When ZnCu2SiS2Te2 in C2 (+1.5% biaxial strain in the (001) plane) is calculated with PET-MAD-S 1.6 (machine-learned potential), the energy relative to the unstrained cell is 3.129 meV/atom and the mean in-plane stress, positive in tension is 1.503 GPa.

When NiPtAgTa in I-4m2 is calculated with PET-OMat-S (machine-learned potential), the elastic constant C44 is 82.45 GPa and the Poisson's ratio (Hill average) is 0.386.

We ran PBEsol on HgCu2GeS2Se2 in C2 and found that its formation energy is -0.29 eV per atom.

We ran r2SCAN on GaAlIn2P3As in Cm (+1% biaxial strain in the (010) plane) and found that its longest distance from Al to its first shell of neighbours is 2.474 Å and its strain normal to the (010) plane is -0.600 %.

When HfTi3Zr4N2 in Fmmm is calculated with HSE12, the computed band gap is 0.00 eV.

We ran MACE-MPA-0 (machine-learned potential) on Mg4Zn2S3Se3 in P3m1 (remark: without LO-TO splitting) and found that its highest zone-center phonon frequency is 349 cm⁻¹.

We ran PBEsol on HSE06 bands+SOC on γ-P3N5 (-2% uniaxial strain along [100]) and found that its hole mobility at 300 K (along the stress) is 17.67 cm²/(V s).

When Nb3Ta3Zr2O12 in P1 is calculated with BLYP (remark: doubtful: it includes the strain energy of another functional's geometry), the energy of mixing from ZrNb3O6 and ZrTa3O6 in the R-3 structure is -4.257 meV/atom.

We ran HSE06 on Ti2MoRu9 in P-3m1 and found that its lowest optical phonon at the zone centre (negative if imaginary) is 80.12 cm⁻¹.

When huanzalaite (WMgO4) (-2% biaxial strain in the (001) plane) is calculated with r2SCAN, the volume is 10.6 Å³ per atom. Measurements on unstrained WMgO4 (P2/c) find a volume of 10.98 Å³/atom (diffraction).

We ran r2SCAN on BiSb3 in R-3m and found that its lowest optical phonon at the zone centre (negative if imaginary) is 38.39 cm⁻¹.

When TiO2 in Pmmn is calculated with HSE06, the computed smallest direct gap is 4.696 eV. In the lab, TiO2 (anatase, I41/amd) shows a smallest direct gap of 3.5 eV.

When delta′-Ti2N (+1% biaxial strain in the (001) plane) is calculated with GFN1-xTB (tight binding), the volume is 12.3 Å³ per atom. As measured, unstrained Ti2N (I41/amd) has a volume of 12.58 Å³/atom (diffraction).

When In3Ca3S3ICl2 in Cm is calculated with GW (G0W0 from r2SCAN), the computed band gap is 3.33 eV.

When Sn2Ge2Se2STe in Pm is calculated with r2SCAN+rVV10, the mean distance from Se to its 3 nearest neighbours is 2.649 Å and the mean distance from S to its 3 nearest neighbours is 2.570 Å.

When VF5 in P4/n (at 1.5 GPa) is calculated with r2SCAN+D3(BJ), the computed band gap is 3.67 eV.

We ran HSE06 on Zn3Hg2S2Se3 in R3m and found that its computed band gap is 0.77 eV.

We ran HSE03 on AlGaCuRu in F-43m and found that its density of states within about 0.2 eV of the Fermi level is 0.360 states/eV per atom and its mean Fermi velocity is 7.907 10⁵ m/s.

When CdAlB4 in P6/mmm is calculated with PBEsol (remark: doubtful: the cell is unstable against strain in DFT), the elastic constant C11 is 458.0 GPa, the elastic constant C12 is 89.10 GPa, the elastic constant C13 is 75.54 GPa, the elastic constant C33 is 180.4 GPa and the elastic constant C44 is -41.55 GPa.

When CdNiRhSc in F-43m is calculated with r2SCAN, the formation energy is -0.48 eV per atom.

We ran HSE06+D3(BJ) on SnHf2S4TeSe in Cm (+1.12% shear strain between [100] and [010]) (remark: doubtful) and found that its computed smallest direct gap is 1.195 eV.

When Ga2In2PAs3 in R3m (at 1 GPa) is calculated with r2SCAN, the lowest optical phonon at the zone centre (negative if imaginary) is 39.49 cm⁻¹.

When Sn3Ge4C in P3m1 (at 3 GPa) is calculated with r2SCAN, the lattice constant a is 3.990 Å, the lattice constant c is 13.37 Å, the density is 5.935 g/cm³, the mean distance to the nearest neighbour is 2.359 Å, the shortest distance from C to its first shell of neighbours is 1.999 Å and the longest distance from C to its first shell of neighbours is 1.999 Å.

We ran HSE06 on Bi2BaNa4 in R-3m and found that its density is 4.630 g/cm³, its mean distance to the nearest neighbour is 3.250 Å, its lattice constant a is 5.385 Å, its lattice constant c is 27.73 Å and its mean distance from the Bi site to its 10 nearest neighbours is 3.455 Å.